Simulation summary

1. Tl(0001) coating on KBr(001) (rock salt type): r2SCAN+rVV10 separation between the metal and substrate slabs 3.42 Å
2. orthorhombic LiTaO3 in Pnma, v_Ta, in the growth limit that most favours this defect: r2SCAN with HSE06 band edges formation energy in the +3 charge state with the Fermi level at the valence band maximum 4.04 eV, formation energy in the +2 charge state with the Fermi level at the valence band maximum 3.77 eV, formation energy in the 0 charge state with the Fermi level at the valence band maximum 6.07 eV, formation energy in the -1 charge state with the Fermi level at the valence band maximum 7.65 eV, formation energy in the -2 charge state with the Fermi level at the valence band maximum 10.08 eV, formation energy in the -3 charge state with the Fermi level at the valence band maximum 11.54 eV
3. rhombohedral ordered Ca2Ge0.5Si0.5 in R-3m: HSE06 + SOC undoped a-axis Seebeck coefficient at 600 K -652 uV/K, undoped a-axis Seebeck coefficient at 900 K -442 uV/K, Seebeck coefficient Sc of the undoped material at 600 K -669 uV/K, Seebeck coefficient Sc of the undoped material at 900 K -450 uV/K
4. triclinic C13H14N4O5 in P-1: r2SCAN+rVV10 shifted to the HSE06 gap Abbe number Vd 6.3
5. trigonal SiAs4Te7 in P-3m1: HSE06 + SOC relaxation-time-normalized electrical conductivity of the undoped crystal parallel to the a axis at 300 K 0.16 ×10¹⁸ per Ω m s, relaxation-time-normalized electrical conductivity of the undoped crystal parallel to the a axis at 600 K 2.6 ×10¹⁸ per Ω m s, relaxation-time-normalized electrical conductivity of the undoped crystal parallel to the a axis at 900 K 8.0 ×10¹⁸ per Ω m s, σc/τ (undoped, 300 K) 0.058 ×10¹⁸ per Ω m s, σc/τ (undoped, 600 K) 1.1 ×10¹⁸ per Ω m s, σc/τ (undoped, 900 K) 3.4 ×10¹⁸ per Ω m s
6. tetragonal La2RuPt3Si4 in P-4m2: r2SCAN meta-GGA unsigned quadrupole coupling constant (QCC) of Ru 42.0 MHz, highest Ru NQR frequency 12.6 MHz
7. HgCd2Se3 in Cc: r2SCAN+rVV10 zz component of the Hg electric-field-gradient tensor in its principal axis system -0.43 ×10²¹ V/m², mercury electric field gradient (EFG) asymmetry parameter 0.15, unsigned quadrupole coupling constant (QCC) of Hg 3.99 MHz, highest Hg NQR frequency 2.00 MHz
8. hexagonal Nb4AuSnB2 in P-6m2: r2SCAN meta-GGA zz component of the Au electric-field-gradient tensor in its principal axis system -35.1 ×10²¹ V/m², gold electric field gradient (EFG) asymmetry parameter 0.00, unsigned quadrupole coupling constant (QCC) of Au 464 MHz, highest Au NQR frequency 232 MHz
9. orthorhombic Sr3Y2BiCu3FeO12 in Amm2: r2SCAN + SOC magnetocrystalline anisotropy energy per unit volume 0.0057 MJ/m³, magnetic anisotropy ΔE 0.0026 meV per magnetic atom
10. LaOsGeSi in P21/m: r2SCAN meta-GGA zz component of the Os electric-field-gradient tensor in its principal axis system -10.5 ×10²¹ V/m², osmium electric field gradient (EFG) asymmetry parameter 0.62
11. hexagonal ZrIrSn in P-62c: MS2 lattice constant a 7.320 Å, lattice parameter c 7.321 Å; vs expt.: a = 7.321, c = 7.322 Å (single crystal, single-crystal X-ray diffraction)
12. monoclinic KAg2F4 in C2/c: r2SCAN shifted to the HSE06 gap 589 nm refractive index 0.59
13. hexagonal Zr3PdPtAuZn3 in P-6: r2SCAN meta-GGA zz component of the Pt electric-field-gradient tensor in its principal axis system 37.6 ×10²¹ V/m², platinum electric field gradient (EFG) asymmetry parameter 0.00, zz component of the Au electric-field-gradient tensor in its principal axis system 19.8 ×10²¹ V/m², gold electric field gradient (EFG) asymmetry parameter 0.00
14. orthorhombic Sr3IrZn2 in Pnma: r2SCAN meta-GGA zz component of the Ir electric-field-gradient tensor in its principal axis system 12.0 ×10²¹ V/m², iridium electric field gradient (EFG) asymmetry parameter 0.23, unsigned quadrupole coupling constant (QCC) of Ir 237 MHz, highest Ir NQR frequency 120 MHz
15. orthorhombic Ba2MgHfS5 in Cmc21: r2SCAN+rVV10 and r2SCAN effective mass of the electron polaron 1.0 m_e
16. monoclinic CaMn2AsO4 in C2: r2SCAN+U net magnetization 0.00 μB per atom